Calculated properties

compound; space group; system; theory; remark; result; experimental value
stishovite (silicon(IV) oxide); -; -; HSE06; -; highest principal lattice thermal conductivity at room temperature from the Peierls–Boltzmann equation with the HSE06 hybrid functional 125.74 W/(m K); -
ordered CdTe0.75Se0.25; Pmm2; (100) face; r2SCAN+rVV10; -; E_surf 0.4 J/m2; -
AgHgAsO4; Cmcm; -; r2SCAN; -; calculated VBM–CBM gap 0.2 eV; -
Hf2InP; P63/mmc; -; r2SCAN+rVV10; -; "rigidity modulus 62 GPa; Young's modulus E 159 GPa"; -
Ga2Si2O7; C2/c; -; DD-r2SCANH with spin-orbit coupling; -; calculated VBM–CBM gap 8.1 eV; -
WAs14O24; P1; -; HSE06; -; calculated VBM–CBM gap 4.9 eV; -
Zn4V2O9; P21; -; r2SCAN+U; -; mean atomic volume 12 Å3/atom; volume = 12.17 Å³/atom (diffraction)
Y3P2Se; P-3m1; -; r2SCAN; -; bulk elastic modulus 87 GPa; -
alpha-aluminum orthoarsenate; -; -; G0W0 from r2SCAN, with spin-orbit coupling where it matters, at 300 K; -; m*_DOS (holes, G0W0) 17.02 mₑ; -
Zn2TaN3; Cmc21; -; r2SCAN+rVV10; -; E_form -0.7 eV/atom; -
TiIrSi; Pnma; (101) face; r2SCAN; -; E_surf 2.4 J/m2; -
Ba2SrO3; Immm; -; r2SCAN; -; optical dielectric constant calculated with r2SCAN 3.80; -
CaGa4O7; C2/c; temperature: 300; HSE06; -; BTE-predicted c-direction phonon thermal conductivity κ_ph at room temperature in HSE06 10.68 W/(m K); -
Zn4OS3; P-43m; -; Boltzmann equation in the hybrid HSE06; -; "off-diagonal share of the lattice thermal conductivity at room temperature in an HSE06 BTE calculation 1.68 %; κ_L,max/κ_L,min at room temperature (HSE06, BTE) 1.00; phonon thermal conductivity κ_ph at room temperature in the direction of poorest heat conduction, calculated with HSE06 21.0 W/(m K); average fractional linewidth Γ/ω at room temperature from the HSE06 phonon BTE 2.39 %; average κ_L at room temperature (HSE06, BTE) 21.01 W/(m K)"; -
KCuZrTe3; P21/m; -; r2SCAN; -; bulk elastic modulus 25 GPa; -
Er2Te4O11; C2/c; -; r2SCAN; -; lattice thermal conductivity along the most conductive direction at room temperature (BTE, r2SCAN) 3.58 W/(m K); -
Cu2Ga2Se3S; C2; -; r2SCAN+rVV10; -; magnetization M 0.0 μB/atom; -
NiRhGe4; P4/mmm; (112) surface, no spin; r2SCAN; -; E_surf 1.0 J/m2; -
NdMg4Ga2; P42/mnm; (211) face; r2SCAN; -; E_surf 0.9 J/m2; -
cubic germanium(II) telluride; -; -; r2SCAN+rVV10; with spin-orbit coupling; energy relative to competing phases 52 meV per atom; -
RaMnS2; Cmcm; -; r2SCAN+rVV10; -; magnetization M 0.0 μB/atom; -
LaIrGe3; I4mm; -; r2SCAN; -; mean atomic volume 20 Å3/atom; -
Mg6Rh5Au; Cmmm; -; PBEsol with the coupling to phonons; -; linear specific heat coefficient 14.35 mJ/(mol K²); -
calcium tetraborate (CaB4O7); Pmn21; -; r2SCAN; -; lattice thermal conductivity along the most conductive direction at room temperature (BTE, r2SCAN) 10.48 W/(m K); -